Simulation summary

DFT (r2SCAN) run on half-Heusler TiPtGe (space group F-43m) finished: lattice parameter a = 5.947 angstrom, theoretical density = 9.965 g/cm³, mean NN distance = 2.575 angstrom, shortest bond length from Pt to its first coordination sphere = 2.575 angstrom, largest Pt–ligand distance in the first coordination shell = 2.575 angstrom [experiment: a = 5.935 Å (powder, diffraction)]